First-principles data

According to PBE0, monoclinic NaNiO<sub>2</sub> has a computed band gap of 3.2 eV.
According to RPBE, In<sub>4</sub>(P<sub>2</sub>S<sub>6</sub>)<sub>3</sub> (P2<sub>1</sub>/c) (remark: it relaxed far from the starting structure) has a formation energy of -0.3 eV per atom.
As measured, KMnF3 (Pm-3m) has a shear modulus of 30.96 GPa (cubic perovskite, 298 K, Hill average of single-crystal elastic constants, ultrasonic pulse), a Poisson's ratio of 0.294 (perovskite, single crystal, 298 K, Hill average of single-crystal constants, ultrasonic pulse), a C11 of 115.3 GPa (perovskite, 293 K, sound velocity) and a C12 of 39.7 GPa (perovskite, 293 K, sound velocity). According to DFT-LDA, cubic perovskite KMnF3 (Pm-3m) has an isotropic shear modulus of 30.8 GPa, an isotropic Young's modulus of 82.2 GPa, an isotropic Poisson's ratio of 0.335, an elastic constant C11 of 145 GPa, an elastic constant C12 of 52.2 GPa and an elastic constant C13 of 52.2 GPa.
Measurements on CrSb2 (Pnnm) find a = 6.028, b = 6.874, c = 3.272 Å (powder, on the paper's own axes). At the BLYP level, marcasite CrSb<sub>2</sub> shows a lattice constant a of 6.121 Å, a lattice constant b of 7.064 Å and a lattice constant c of 3.462 Å.
When Cs5P5Se12 (P-4) is measured, the optical gap is 2.17 eV (approximate absorption edge). According to HSE06 hybrid DFT, Cs<sub>5</sub>P<sub>5</sub>Se<sub>12</sub> (P-4) has a computed band gap of 2.4 eV.
At the DFT-LDA level, GdPdBi (F-43m) shows a volume of 24 Å³ per atom.
As measured, Sm (R-3m) has an ordered moment of 0.1 μB (rhombohedral, for Sm). At the SCAN level, α-Sm (remark: 4f moments left out) shows a spin moment of Sm of 0.00 μB.
In the lab, ZnCO3 (R-3c) shows a volume of 9.39 Å³/atom (diffraction). According to HSE06 hybrid DFT, smithsonite (ZnCO<sub>3</sub>) has a volume of 9 Å³ per atom.